Simulation summary

| Crystal | Symmetry | Case | lab value | Method | Volume [Å³/atom] |
|---|---|---|---|---|---|
| Ba-Mg-Zn-Ga compound BaMgZn2Ga2 | P-3m1 | - | - | PET-OMat-S (machine-learned potential) | 23 |
| GeC | R-3m | -0.5% biaxial strain in the (0001) plane | - | PBEsol+D3(BJ) | 12 |
| CaHN | I4mm | - | - | optB88-vdW | 12 |
| Ba-Zn-Cd compound Ba2ZnCd | P4/mmm | - | - | LAK | 39 |
| rubidium cadmium tin chloride (Rb2CdSnCl6) | R-3 | - | - | DFT (PBEsol) | 30 |
| yttrium nickel arsenide (YNiAs) | P-6m2 | - | - | DFT-LDA | 17 |
| indium gallium aluminum antimonide (InGaAl2Sb4) | Amm2 | - | - | r2SCAN meta-GGA | 31 |
| tungsten tantalum carbide (W3Ta2C5) | P-6m2 | - | - | SevenNet-0 (machine-learned potential) | 11 |
| sodium strontium arsenide (NaSrAs) | F-43m | - | NaSrAs (P-62m): volume = 27.04 Å³/atom (diffraction) | MS2 | 31 |
| Ag2CuAl | Pmmm | - | - | DFT-LDA | 14 |
| Ag-In-Sn compound AgInSn2 | P4/mmm | - | - | PET-OMat-S (machine-learned potential) | 25 |
| iridium | I4/mmm | - | Ir (Fm-3m): volume = 14.15 Å³/atom (diffraction) | TPSS | 15 |
| Hf-Sc-Ag compound HfScAg8 | P4/m | - | - | OFR2 | 17 |
| CuPdAg4 | Pmmm | - | - | vdW-DF3-opt1 | 16 |
| CdO | Fm-3m | - | volume = 12.95 Å³/atom (diffraction) | vdW-DF3-opt2 | 13 |
| Ba2CaSnSeS3 | Pm | - | - | DFT (PBEsol) | 28 |